Cl₆PbSi (space group #149) (shear strain of +0.75% between the [11-20] and [0001] directions) was studied in HSE06@PBE, where its computed VBM–CBM gap equals 4.50 eV.

intermetallic Co₅Pd₂ (space group #12) was studied in GGA-PBEsol, where its volume per atom equals 11.7 Å3/atom.

Within GGA-PBE, intermetallic CoRhAl₆ (space group #187) is found to have a volume per atom of 14.8 Å3/atom.

ordered W₀.₅Mo₀.₅S₁.₅Te₀.₅ (space group #156) (biaxially strained by -3% in the (0001) plane) was studied in PBE+D3(BJ), where its a equals 3.135 angstrom, its unit cell dimension c equals 12.58 angstrom, its theoretical density equals 7.808 g/cm³, its mean nearest-neighbour distance equals 2.444 angstrom, its minimum distance from Te to its nearest neighbors equals 2.699 angstrom and its maximum distance from Te to its first-shell neighbors equals 2.699 angstrom.

Within GGA-PBEsol, the strontium iron arsenide SrFe₂As₂ (space group #139) is found to have an electronic DOS in a window of about ±0.2 eV centered on the Fermi energy of 0.566 states/eV per atom, an orientationally averaged unscreened plasma frequency of 2.939 eV, an ωp (basal plane) of 2.914 eV, a c-axis Drude plasma frequency of 2.989 eV, a mean ρ0 × λ over crystal directions of 20.55 10⁻¹⁶ Ω m² and an in-plane ρ0 × λ (⊥ c) of 21.29 10⁻¹⁶ Ω m². When it is measured, the plasma energy is 1.5 eV (single crystal, in the basal plane, low-frequency Drude component, above the spin density wave transition, approximate, optical reflectance) and the plasma energy is 1.72 eV (in the basal plane, optical reflectivity).

Within r2SCAN+D3(BJ)-ATM, NbO₄Si (space group #65) is found to have a volume per atom of 9.6 Å3/atom.

the nickel mercury germanide NiHgGe₄ (space group #123) (under 6 GPa pressure) was studied in GGA-PBE, where its volume per atom equals 18.6 Å3/atom.

Within r²SCAN, Hf2CSi (space group Pmmn) is found to have an electronic DOS in a window of about ±0.2 eV centered on the Fermi energy of 0.217 states/eV per atom.

Within rev-vdW-DF2, MoS₂SnTe₂ (space group #187) (under 3 GPa pressure) is found to have an a of 3.542 angstrom, a unit cell dimension c of 12.28 angstrom, a theoretical density of 6.649 g/cm³, a mean nearest-neighbour distance of 2.669 angstrom, a minimum distance from Mo to its nearest neighbors of 2.722 angstrom and a maximum distance from Mo to its first-shell neighbors of 2.722 angstrom.

ordered Hg₀.₂₅Zn₀.₇₅S (space group #156) (biaxially strained by +1.5% in the (0001) plane) was studied in r²SCAN, where its CBM effective mass equals 0.15 m0.

the aluminum arsenide AlAs (biaxially strained by +2.25% in the (001) plane) was studied in GGA-PBEsol, where its theoretical density equals 3.615 g/cm³, its mean nearest-neighbour distance equals 2.478 angstrom, its minimum distance from Al to its nearest neighbors equals 2.478 angstrom, its maximum distance from Al to its first-shell neighbors equals 2.478 angstrom and its strain perpendicular to the (001) plane equals -2.345 %. In the lab, unstrained AlAs (zincblende, F-43m) shows a density of 3.7 g/cm³ (298 K).

MgZnSi2N4 (space group Pc) was studied in GGA-PBE, where its direction-averaged hole mass mh (harmonic mean) equals 1.148 m0.

the barium manganese nickel fluoride BaMnNiF₇ (space group #5) was studied in PBE+U, where its total magnetic moment per atom equals 0.20 μB/atom.

Cu2InAlO4 (space group C2/m) was studied in GGA-PBE, where its volume per atom equals 12.4 Å3/atom.

Within rigid-ion Morse (force field), the barium strontium titanium oxide Ba₂SrTi₃O₉ (space group #65) (uniaxial [100] strain of +2.4%) is found to have a ΔE vs. the undeformed cell of 5.076 meV/atom and a uniaxial normal stress (compression negative) of 5.302 GPa.

ScAlP2 (space group P3m1) (at 1 GPa) was studied in GW (G0W0@PBE), where its computed direct gap Eg,dir equals 2.705 eV.

intermetallic ThNiSn (space group #216) was studied in r²SCAN, where its volume per atom equals 23.5 Å3/atom. Experimentally, it has a volume of 23.31 Å³/atom (diffraction).

ordered GaTe₀.₅Se₀.₂₅S₀.₂₅ (space group #156) was studied in HSE06@PBE, where its computed direct gap Eg,dir equals 0.631 eV.

Within GLLB-SC, ordered Sc₀.₂₅Al₀.₂₅In₀.₅N (space group #10) is found to have a computed direct gap Eg,dir of 2.315 eV.

Within GGA-PBE, ordered Sn₀.₂₅Si₀.₇₅O₂ (space group #71) (remark: doubtful: it includes the strain energy of another functional's geometry) is found to have a heat of formation of -2.16 eV atom⁻¹.

AsBrCdSr (space group #25) was studied in TASK, where its computed direct gap Eg,dir equals 1.355 eV.

IInLiP (space group #160) (constrained to the LiInPBr lattice) was studied in PBE+D3(BJ), where its direction-averaged hole mass mh (harmonic mean) equals 0.502 m0.

the platinum germanide PtGe₂ (space group #139) was studied in r²SCAN, where its electronic DOS in a window of about ±0.2 eV centered on the Fermi energy equals 0.529 states/eV per atom and its average vF equals 6.390 10⁵ m/s.

Within r2SCAN+D4, ordered InSe₀.₇₅S₀.₂₅ (space group #156) (biaxially strained by +1.5% in the (0001) plane) is found to have a computed VBM–CBM gap of 0.62 eV.